First-principles data

Within PBE+D3(BJ), the (100) Sn₃Si₂CGe₄ surface (Imm2) (4.0 Å thick) (remark: doubtful: it includes the strain energy of another functional's geometry) is found to have a surface energy of 0.69 J/m².

Within GGA-PBE, a neutral oxygen vacancy (V_O) (next to 4 Mg and 2 Zn) in ordered Mg₀.₇₅Zn₀.₂₅O (Cmmm) (periodic cell with 32 atoms) is found to have an average outward displacement of the defect's nearest neighbors of -0.046 Å and a greatest distance moved by any host atom of 0.307 Å.

The (001) surface of rock-salt CsBr (Fm-3m) (14.4 Å film) was studied in revPBE+D3(BJ) (remark: doubtful: it includes the strain energy of another functional's geometry), where its surface energy equals 0.16 J/m².

Within r²SCAN, a neutral In vacancy (next to 1 As and 3 Sb) in In5P2AsSb2 (Cm) (30-atom cell, from the pure elements) (remark: doubtful) is found to have a defect formation energy of 2.19 eV.

In substituting for Cd (site 4 of 4) in Cd2HgTe3 (Pm) (1 in 8) was studied in WC (remark: doubtful: it includes the strain energy of another functional's geometry), where its substitution energy E_sub equals 0.68 eV.

Within optB88-vdW, a neutral tantalum vacancy (V_Ta) (site 2 of 2) in 4Hb-TaSe₂ (P6₃/mmc) (periodic cell with 36 atoms) is found to have a density of states N(E) averaged over approximately E_F ± 0.4 eV of 0.544 states/eV per atom.

Li₃Cl₂Br (Immm) was studied in GW (G0W0@PBE), where its computed bandgap energy equals 7.98 eV.

Within rSCAN, Ag₃NaGe₂S₆ (P1) is found to have a conduction-band effective mass of 0.24 m₀.

the (100) beta-Ga₂O₃ surface (C2/m) (12.1 Å thick) was studied in r²SCAN, where its conduction band minimum below the vacuum level equals 4.80 eV. In the lab, it shows an electron affinity of 4 eV (single crystal, (100) face, photoemission spectroscopy).

Within revPBE+D3, the (112̄0) ordered CdS₀.₆Se₀.₄ surface (R3m) (6.4 Å thick) is found to have a conduction band minimum below the vacuum level of 3.83 eV.

A neutral titanium antisite on the niobium site (Ti_Nb) in MoNbTiSi₆ (P2) (36-atom host supercell, chemical potentials taken from the elemental phases) was studied in GGA-PBE (remark: doubtful: it includes the strain energy of another functional's geometry), where its defect formation energy equals -0.17 eV.

the (010) Cu₂GeSe₃ surface (Cc) (11.9 Å thick) was studied in r²SCAN, where its computed lowest direct bandgap equals 0.312 eV. When bulk Cu2GeSe3 (Cc) is measured, the band gap is 0.81 eV (300 K, optical absorption edge).

Within GGA-PBEsol, the (010) ordered AlP₀.₇₅As₀.₂₅ surface (Cm) (5.9 Å thick) is found to have an ionisation energy of 5.53 eV.

Within revPBE+D3(BJ), the (110) antifluorite Na₂Te surface (15.5 Å thick) is found to have an ionisation energy of 4.57 eV.

Within r²SCAN, kesterite SnZnCu₂S₄ is found to have a computed largest E_g near the Fermi energy of 0.507 eV and a computed HOMO-LUMO energy gap ΔE_HL of 0.507 eV.

Within GGA-PBE, arsenic replacing selenium (As_Se) (site 3 of 3) in ordered WS₀.₅Se₁.₅ (P3m1) (x_As = 8.33%) (remark: doubtful: the moment doesn't fit the electron count, so bands are partly filled on this k-mesh) is found to have a total magnetic moment per cell of 0.606 μ_B and a max. atomic spin moment m_s of 0.119 μ_B.